DFT (r2SCAN) predicts that KBeP [No. 194] has a mean atomic volume of 20.8 A^3/atom. DFT (r2SCAN) gives RbSrHgBi [No. 216] a mean atomic volume of 36.4 A^3/atom. r²SCAN+D4 gives BiCl<sub>3</sub> [No. 29] a mean atomic volume of 28.9 A^3/atom. When BiCl3 (Pna21) is measured, the volume is 27.58 Å³/atom (diffraction). r²SCAN+U predicts that Na4Mn3O8 [F222] has a mean atomic volume of 10.3 A^3/atom. DFT-PBE predicts that wurtzite AlSb has a mean atomic volume of 30.1 A^3/atom. In the lab, AlSb (F-43m) shows a volume of 28.86 Å³/atom (diffraction). DFT (r2SCAN) predicts that trirutile LiTaWO<sub>6</sub> has a mean atomic volume of 11.4 A^3/atom. HSEsol gives Na<sub>2</sub>BeAs<sub>2</sub> [No. 113] a mean atomic volume of 18.7 A^3/atom. DFT-PBEsol predicts that MgNiSi<sub>2</sub> [No. 63] has a mean atomic volume of 13.8 A^3/atom. DFT (r2SCAN) predicts that Tl<sub>3</sub>Cr<sub>4</sub>F<sub>13</sub> [No. 139] has a mean atomic volume of 13.9 A^3/atom. r²SCAN+rVV10 gives LiNb2Se [P4/nmm] a mean atomic volume of 16.1 A^3/atom. DFT (r2SCAN) gives Pd<sub>4</sub>SbTe<sub>7</sub> [No. 156] a mean atomic volume of 24.9 A^3/atom. DFT (r2SCAN) predicts that LaMnO4(OH)2 [F222] has a mean atomic volume of 12.9 A^3/atom. HSEsol gives Tl<sub>3</sub>SbS<sub>3</sub> [No. 160] a mean atomic volume of 27.4 A^3/atom. DFT (r2SCAN) gives GdCoGa<sub>5</sub> [No. 123] a mean atomic volume of 17.1 A^3/atom. DFT (r2SCAN) gives ThNi<sub>2</sub>H<sub>2</sub> [No. 191] a mean atomic volume of 11.3 A^3/atom. When ThNi2H2 (P6/mmm) is measured, the volume is 10.25 Å³/atom (diffraction). DFT (r2SCAN) predicts that Cs<sub>2</sub>TiTeO<sub>6</sub> [No. 225] has a mean atomic volume of 13.6 A^3/atom.